* ordered MgS₀.₂₅Te₀.₇₅ (Pmm2, orthorhombic), neutral S-site vacancy (V(S)), 32-atom host supercell: DD-r2SCANH calculated width of the largest electronic gap close to EF 2.616 eV, calculated HOMO-LUMO energy gap ΔEHL 2.616 eV
* CsClF₆ (R3̄m, rhombohedral): r2SCAN calculated width of the largest electronic gap close to EF 3.404 eV, calculated HOMO-LUMO energy gap ΔEHL 3.404 eV
* Sc₄InAl₂N₇ (Cm, monoclinic), neutral antisite In on the Al sublattice (In(Al)) (site 2 of 2), 42-atom host supercell: r2SCAN-L calculated width of the largest electronic gap close to EF 1.281 eV, calculated HOMO-LUMO energy gap ΔEHL 1.281 eV
* ferroelectric lithium metaniobate (R3c, rhombohedral), substitutional Sb on the Li site (Sb(Li)), 1-in-8 replacement: HSE06 (remark: doubtful: the moment doesn't fit the electron count, so bands are partly filled on this k-mesh) calculated width of the largest electronic gap close to EF 2.527 eV, calculated HOMO-LUMO energy gap ΔEHL 0.000 eV, M_tot per cell 0.750 μ_B, max. atomic spin moment ms 0.174 μ_B; vs experiment: undoped LiNbO3 (trigonal, R3c): band gap = 4.0 eV
* RbC₃O₃ (dirubidium rhodizonate) (C2/m, monoclinic), neutral O-site vacancy (V(O)) (site 2 of 2), 28-atom host supercell: HSE06 calculated width of the largest electronic gap close to EF 2.677 eV, calculated HOMO-LUMO energy gap ΔEHL 1.399 eV, M_tot per cell 2 μ_B, max. atomic spin moment ms 0.534 μ_B
* CsRbHgSn (Amm2, orthorhombic), neutral Cs-site vacancy (V(Cs)), 32-atom host supercell: r2SCAN50 (remark: doubtful) calculated width of the largest electronic gap close to EF 1.846 eV, calculated HOMO-LUMO energy gap ΔEHL 1.846 eV, M_tot per cell 1 μ_B
* Cu3VS2Te2 (Cmm2): AM05 calculated width of the largest electronic gap close to EF 0.526 eV, calculated HOMO-LUMO energy gap ΔEHL 0.526 eV
* ordered Mg₀.₁₂₅Cd₀.₇₅Zn₀.₁₂₅Se (I4̄m2, tetragonal): r2SCAN+D3(BJ)-ATM calculated width of the largest electronic gap close to EF 1.355 eV, calculated HOMO-LUMO energy gap ΔEHL 1.355 eV
* Ba2LaTaO6 (R-3): HSE06 calculated width of the largest electronic gap close to EF 5.188 eV, calculated HOMO-LUMO energy gap ΔEHL 5.188 eV
* ScBiSb2Se6, sheet: LDA calculated width of the largest electronic gap close to EF 0.796 eV, calculated HOMO-LUMO energy gap ΔEHL 0.796 eV
* InGaAl2P4 (I-42m), Sn substituting for Al, 1 in 16: r2SCAN+D3(BJ)-ATM calculated width of the largest electronic gap close to EF 1.923 eV, calculated HOMO-LUMO energy gap ΔEHL 0.000 eV
* AgTlSnF₆ (P312, trigonal), neutral interstitial Li atom (Liᵢ), 27-atom host supercell: SCAN calculated width of the largest electronic gap close to EF 2.220 eV, calculated HOMO-LUMO energy gap ΔEHL 0.426 eV
* ordered In₀.₁₂₅Al₀.₈₇₅As (Pmm2, orthorhombic), neutral As-site vacancy (V(As)) (site 2 of 6), 32-atom host supercell: B3PW91 (remark: doubtful) calculated width of the largest electronic gap close to EF 0.701 eV, M_tot per cell 1 μ_B
* YAgS₂ (P4̄2₁m, tetragonal), neutral S-site vacancy (V(S)), 32-atom host supercell: r2SCAN calculated width of the largest electronic gap close to EF 1.888 eV, calculated HOMO-LUMO energy gap ΔEHL 1.888 eV
* Fr₂AgAuCl₆ (I4/mmm, tetragonal), neutral Cl-site vacancy (V(Cl)) (next to 1 Ag), 30-atom host supercell: PBEsol calculated width of the largest electronic gap close to EF 0.284 eV, calculated HOMO-LUMO energy gap ΔEHL 0.000 eV
* wolframite-type nickel tungsten oxide, substitutional P on the O site (P(O)) (next to 1 Ni and 2 W), 1-in-16 replacement: HISS (remark: not the ground state; doubtful) calculated width of the largest electronic gap close to EF 1.916 eV; vs experiment: undoped NiWO4 (wolframite, P2/c): band gap = 2.97 eV
* Ge4SSeTe2 (R3m): HSE06 calculated width of the largest electronic gap close to EF 0.571 eV, calculated HOMO-LUMO energy gap ΔEHL 0.571 eV
* ordered LiIn₀.₅Al₀.₅Se₂ (I4̄2m, tetragonal), neutral interstitial Cu atom (Cuᵢ), 40-atom host supercell: r2SCAN+rVV10 calculated width of the largest electronic gap close to EF 1.653 eV, calculated HOMO-LUMO energy gap ΔEHL 0.000 eV
* CsH₆AsC₂Se₂ (C2/c, monoclinic), substitutional Ge on the As site (Ge(As)), 1-in-4 replacement: TASK calculated width of the largest electronic gap close to EF 2.559 eV, calculated HOMO-LUMO energy gap ΔEHL 1.024 eV
* ordered PbS₀.₂Se₀.₄Te₀.₄ (C2/m, monoclinic): HISS+SOC calculated width of the largest electronic gap close to EF 0.235 eV, calculated HOMO-LUMO energy gap ΔEHL 0.235 eV
* YSc₄AlN₆ (P3m1, trigonal), neutral Y-site vacancy (V(Y)), 48-atom host supercell: HSE06 (remark: doubtful: the moment doesn't fit the electron count, so bands are partly filled on this k-mesh) calculated width of the largest electronic gap close to EF 1.159 eV, calculated HOMO-LUMO energy gap ΔEHL 0.000 eV, M_tot per cell 1.5 μ_B, max. atomic spin moment ms 0.235 μ_B
* Ga6As5Sb (Pmm2): HSE06 calculated width of the largest electronic gap close to EF 0.937 eV, calculated HOMO-LUMO energy gap ΔEHL 0.937 eV
* 2H-molybdenum(IV) telluride (P6₃/mmc, hexagonal): DD-r2SCANH calculated width of the largest electronic gap close to EF 1.144 eV, calculated HOMO-LUMO energy gap ΔEHL 1.144 eV; vs experiment: band gap = 1.0 eV (single crystal, resistivity versus temperature)
* Mg₃Nb₆O₁₁ (P3̄m1, trigonal), substitutional Y on the Mg site (Y(Mg)) (6-fold site), 1-in-6 replacement: HSE06 calculated width of the largest electronic gap close to EF 1.040 eV, calculated HOMO-LUMO energy gap ΔEHL 0.000 eV
* rhombohedral perovskite lanthanum gallium oxide, substitutional Ru on the Ga site (Ru(Ga)), 1-in-8 replacement: HSE06 (remark: doubtful) calculated width of the largest electronic gap close to EF 2.215 eV; vs experiment: undoped LaGaO3 (Pnma): band gap = 4.4 eV
* rhombohedral bismuth iron oxide (R3c, rhombohedral), substitutional Sc on the Fe site (Sc(Fe)), 1-in-8 replacement: HISS calculated width of the largest electronic gap close to EF 4.200 eV, calculated HOMO-LUMO energy gap ΔEHL 4.200 eV, M_tot per cell 5 μ_B, max. atomic spin moment ms 4.156 μ_B
* H6AlO4Br (C2/c), S substituting for Br, 1 in 4: HSE06 calculated width of the largest electronic gap close to EF 3.038 eV, calculated HOMO-LUMO energy gap ΔEHL 2.162 eV, M_tot per cell 1 μ_B, max. atomic spin moment ms 0.607 μ_B
* ordered GeS₀.₁₂₅Se₀.₈₇₅ (Pm, monoclinic), substitutional Br on the Se site (Br(Se)) (site 3 of 5), 1-in-14 replacement: HSE06 calculated width of the largest electronic gap close to EF 1.265 eV, calculated HOMO-LUMO energy gap ΔEHL 0.000 eV
* Se₂F (P1, triclinic), substitutional Cl on the Se site (Cl(Se)) (site 4 of 4), Cl doping level: 4.17%: LDA calculated width of the largest electronic gap close to EF 0.724 eV, calculated HOMO-LUMO energy gap ΔEHL 0.195 eV
* AlN (P42/mnm), Ga substituting for Al, 1 in 32: r2SCAN0 calculated width of the largest electronic gap close to EF 6.250 eV, calculated HOMO-LUMO energy gap ΔEHL 6.250 eV; vs experiment: undoped AlN (hexagonal): band gap = 6.2 eV (300 K, direct)
* Nb2O5 (P-1), Ni substituting for Nb, 1 in 8: SOGGA calculated width of the largest electronic gap close to EF 0.866 eV, calculated HOMO-LUMO energy gap ΔEHL 0.000 eV; vs experiment: Nb2O5 (phase not stated): band gap = 3.4 eV (n-type)
* Al3N2P (Cm): DD-PBE0 calculated width of the largest electronic gap close to EF 1.147 eV, calculated HOMO-LUMO energy gap ΔEHL 1.147 eV